Calculated properties

* monoclinic Y4HfZrN6 [C2/m], -3.6% biaxial strain in (001), no Poisson relaxation: HSEsol+SOC theoretical Eg 0.00 eV
* cubic methane [I-43m]: HSE06+D3 (remark: doubtful: two programs disagree under rev-vdW-DF2) theoretical Eg 9.45 eV
* orthorhombic Ge3Si2 [Imm2]: HSE06 theoretical Eg 0.90 eV [measured: Si0.4Ge0.6 (alloy, amorphous): optical gap 1.53 eV (film, hydrogenated (about 10 at.% H), E04 gap (absorption 10^4 cm-1), photothermal deflection spectroscopy)]
* triclinic Mg2Cd4SeS3Te2 [P1]: PBE0 theoretical Eg 2.69 eV
* SrPb2Te3 [Immm]: HSE06 theoretical Eg 1.76 eV
* monoclinic MgZn3S4 [C2/m]: HSE06 theoretical Eg 1.32 eV [measured: Zn0.75Mg0.25S (alloy, P63mc): band gap 3.95 eV (film, 300 K, optical transmission)]
* orthorhombic Hf2SiGe [Amm2], with the lattice vectors of Ti2SiGe: HSE06 theoretical Eg 0.00 eV
* tetragonal HfRhPtAl [I-4m2]: r2SCAN theoretical Eg 0.00 eV
* In2Te5 [I4/m], -4.5% biaxial strain in the (001) plane, other dimensions held: HSE12s theoretical Eg 1.22 eV
* cubic TiAuIn [F-43m]: r2SCAN theoretical Eg 0.54 eV
* rhombohedral Co4P4SeS3 [R3], +2.4% biaxial strain in (10-10), no Poisson relaxation: GW (G0W0 from r2SCAN) theoretical Eg 1.65 eV
* monoclinic InGaAl2N4 [C2/m], under 12 GPa pressure: HSE06 theoretical Eg 3.81 eV
* orthorhombic Y2AlSi3 [Imm2]: HISS theoretical Eg 0.00 eV
* trigonal SnSi2 [P3m1], (0001) biaxial strain, ε = +2.4%: HSE06 theoretical Eg 0.48 eV
* ScGaZnO4 [R3m], +0.75% biaxial strain in the (0001) plane: PBEsol theoretical Eg 2.40 eV
* trigonal CdZn3Se3Te [P3m1]: BEEF-vdW theoretical Eg 0.00 eV
* orthorhombic MgCdZnSe3 [Imm2]: DD-r2SCANH theoretical Eg 2.84 eV
* hexagonal Ca5Mg [P-62m]: WC theoretical Eg 0.00 eV
* orthorhombic Rh2CdZn3 [Cmmm]: revTPSS theoretical Eg 0.00 eV
* rhombohedral MgCaO2 [R-3m], (0001) biaxial strain, ε = -0.8%: r2SCAN theoretical Eg 4.99 eV
* trigonal ZrHfS3Te [P3m1]: HSE06 theoretical Eg 0.00 eV
* orthorhombic TaMoRuPt [Ama2]: HSE06 theoretical Eg 0.00 eV
* tetragonal Ti2Li [I4/mmm]: rVV10 theoretical Eg 0.00 eV
* monoclinic Pb3SnTe4 [C2/m]: GW (G0W0 from HSE06) theoretical Eg 0.79 eV
* tetragonal Ir3Li [P4/mmm], with the lattice vectors of Ir3Zn: LDA theoretical Eg 0.00 eV
* orthorhombic Cl3F [Cmc21], under 8 GPa pressure: HSE06+D3 theoretical Eg 3.68 eV
* tetragonal Ca8Cu3Ag [P422]: HSE06 theoretical Eg 0.00 eV
* tetragonal Ag2ZnSiTe4 [I-4]: MS0 theoretical Eg 0.95 eV
* tetragonal LiLuS2 [I41/amd]: HSE06 theoretical Eg 2.99 eV
* In2O3 [Pnma]: HSE06 theoretical Eg 1.68 eV [measured: In2O3 (cubic, Ia-3): band gap 2.6 eV (indirect, forbidden)]
* rhombohedral Ge3Si [R3m]: SCAN+rVV10 theoretical Eg 0.57 eV
* tetragonal PbMgSSe [P-4m2], with the lattice vectors of CdMgSSe: HSE06 theoretical Eg 0.71 eV